[revTPSS] Nb (Im-3m): DOS near EF (about ±0.2 eV) = 1.496 states/eV per atom, mean carrier speed at the Fermi energy = 5.688 10⁵ m/s, direction-averaged Drude plasma frequency = 9.276 eV, orientation-averaged ρλ product = 3.906 10⁻¹⁶ Ω m² [observed: plasma energy 7.91 eV (from infrared Drude fit, optical), product of resistivity and mean free path 3.72 10⁻¹⁶ Ω m² (the material constant of Mayadas et al.)]
[GGA-PBE] SrZn2As2 (P4/nmm): DOS near EF (about ±0.2 eV) = 0.255 states/eV per atom
[RPBE] manganese(II) sulfide (MnS) (R-3m): net magnetization = 0.00 μ_B/atom
[GGA-PBEsol] NiMnP (P-62m): average volume per atom = 10.9 A^3/atom
[SevenNet-0 (machine-learned potential)] Nb3MoCo12 (P4/mmm): Voigt–Reuss–Hill shear modulus = 58.62 GPa, isotropic Young's modulus in the Voigt–Reuss–Hill (VRH) scheme = 161.8 GPa, elastic modulus C11 = 274.3 GPa, elastic modulus C12 = 196.3 GPa, elastic modulus C13 = 199.8 GPa, elastic modulus C33 = 286.3 GPa
[AM05] HfZrTi2O8 (Cmm2), +0.5% uniaxial strain along [100]: calculated E_gap = 2.25 eV
[HSE06@PBE] ordered GaTe0.5Se0.5, free-standing 2D crystal (remark: doubtful): ionization potential = 5.51 eV
[PET-OMAD-S (machine-learned potential)] YAgCs2Br6 (P4/mmm), P4/mmm order with 67% unlike pairs: relative energy E_rel (reference: Fm-3m ordering) = 25.54 meV per atom
[GGA-PBE] W3Ta2N5 (P-6m2), +0.8% biaxial strain in the (0001) plane: εzz (z normal to the (0001) plane) = -0.481 %
[PET-OMat-S (machine-learned potential)] BiYSbO4Br (I4/mmm) (remark: without LO-TO splitting): highest optical phonon frequency at Γ = 545 cm⁻¹
[GGA-PBE] PdNi3Ge4 (Pm): average volume per atom = 14.5 A^3/atom
[GGA-PBE] elemental silver (Ag) (Fm-3m): incompressibility = 91 GPa [observed: bulk modulus 103.6 GPa (fcc, 298 K)]
[PBE+D3(BJ)] PbSnO2 (P4mm), -1.5% biaxial strain in the (001) plane: elastic strain energy = 4.091 meV per atom, ⟨σ∥⟩ (tension positive) = -2.250 GPa
[r²SCAN] NbLaC2 (R-3m): density of states at the Fermi energy = 0.231 states/eV per atom, mean carrier speed at the Fermi energy = 4.843 10⁵ m/s
[GGA-PBEsol] Mo3Ti3C2N4 (P-3m1): DOS near EF (about ±0.4 eV) = 0.459 states/eV per atom, Voigt–Reuss–Hill shear modulus = 160.5 GPa, isotropic Young's modulus in the Voigt–Reuss–Hill (VRH) scheme = 410.8 GPa, elastic modulus C11 = 496.5 GPa, elastic modulus C12 = 175.0 GPa, elastic modulus C13 = 203.2 GPa
[LDA] tantalum diselenide (TaSe2) (P63/mmc): formation energy per atom = -0.83 eV atom⁻¹